First-principles data

Compound, Symmetry, Case, lab value, Theory, Remark, Result
BaAl2TiO6, R-3, -, -, PBEsol, without LO-TO splitting, highest Γ-point phonon frequency 656 1/cm
zinc gallium tin nitride (ZnGa2SnN4), I-42m, -, -, r²SCAN, doubtful, static dielectric constant κ 11
Sc2HfAlC, P4/mmm, -, -, r²SCAN, -, "density of electronic states g(E) within roughly 0.2 eV on either side of the Fermi level 0.372 states/eV per atom; free-carrier plasma energy averaged over all directions 3.284 eV; basal-plane Drude plasma energy ħω_p 3.161 eV; c-axis unscreened plasma energy 3.517 eV; bulk resistivity × MFP, directional mean 20.44 10⁻¹⁶ Ω m²; product of resistivity and electron mean free path in the ab plane 22.47 10⁻¹⁶ Ω m²"
lanthanum palladium phosphide (LaPdP), F-43m, -, -, AM05, -, computed minimum vertical band gap 1.165 eV
H2AlI5, P1, -, -, LDA, -, softest optical mode frequency at q = 0 (negative if unstable) 34.83 1/cm
intermetallic Pd3Au, I4/mmm, ε_biax = -2.25% in the (100) plane, -, EAM (force field), -, average volume per atom 15 Å³ per atom
intermetallic MgCuGa, P-62m, -, -, PBEsol, -, density of electronic states g(E) within roughly 0.2 eV on either side of the Fermi level 0.334 states/eV per atom
intermetallic CaYIr2, P4/mmm, -, -, BLYP, -, density of electronic states g(E) within roughly 0.2 eV on either side of the Fermi level 0.517 states/eV per atom
L10 manganese aluminum, -, uniaxial [100] strain of -1%, -, HISS, doubtful, strain energy 0.934 meV per atom; uniaxial normal stress (compression negative) -1.548 GPa
intermetallic PtCu3Ag2, P-3m1, -, -, HSE06, -, second-order elastic constant C33 195.5 GPa; second-order elastic constant C44 34.72 GPa; νH 0.333; longitudinal sound velocity vl (polycrystalline) 4.106 km s⁻¹; vt (polycrystal) 2.057 km s⁻¹; ΘD (elastic) 281.4 K
Mn2Al, I4/mcm, -, -, mBEEF, not the ground state; doubtful, enthalpy of formation 0.5 eV/atom
beryllium cadmium oxide (BeCdO2), I-42d, -, -, r²SCAN, -, average volume per atom 10 Å³ per atom
Pd2P, Fm-3m, -, -, SG4, -, "second-order elastic constant C44 45.11 GPa; free-carrier plasma energy averaged over all directions 6.603 eV; bulk resistivity × MFP, directional mean 7.120 10⁻¹⁶ Ω m²; νH 0.394; longitudinal sound velocity vl (polycrystalline) 5.189 km s⁻¹; vt (polycrystal) 2.171 km s⁻¹"
α-mercuric sulfide, -, -, volume = 23.55 Å³/atom (diffraction), r²SCAN, -, average volume per atom 25 Å³ per atom
intermetallic Ti2Ag, I4/mmm, uniaxial [001] strain of -0.5%, -, r²SCAN, -, computed energy band gap 0.0 eV
intermetallic RuCu8, I4/mmm, at 3 GPa, -, r²SCAN, -, (V − V0)/V0 -1.621 %
lead aluminum hafnium selenide (PbAl2HfSe6), R-3, -, -, PBEsol, -, second-order elastic constant C44 20.63 GPa; ω_max(Γ) of the simulation cell 318.0 1/cm; νH 0.251; longitudinal sound velocity vl (polycrystalline) 3.609 km s⁻¹; vt (polycrystal) 2.080 km s⁻¹; ΘD (elastic) 231.9 K
boron nitride, P-6m2, -, "BN (hexagonal (α, graphite-like), P63/mmc): formation enthalpy = -252.3 kJ/mol", r²SCAN+rVV10, -, enthalpy of formation -1.4 eV/atom
KBrF2, P63/mmc, -, -, PBEsol, -, static dielectric constant κ 5
magnesium iron hexahydride, Fm-3m, -, volume = 7.38 Å³/atom (diffraction), LDA, -, average volume per atom 7 Å³ per atom
scandium arsenate, P21/c, -, -, HSE12, -, computed minimum vertical band gap 4.328 eV
InGa3P3As, Amm2, +1% uniaxial strain along [001], -, LDA, -, computed energy band gap 0.7 eV
potassium silver oxide (K3AgO2), Ibam, -, -, r²SCAN, -, static dielectric constant κ 8
SnPbSi2Te6, P312, -, -, r²SCAN+rVV10+SOC, -, density of electronic states g(E) within roughly 0.4 eV on either side of the Fermi level 0.323 states/eV per atom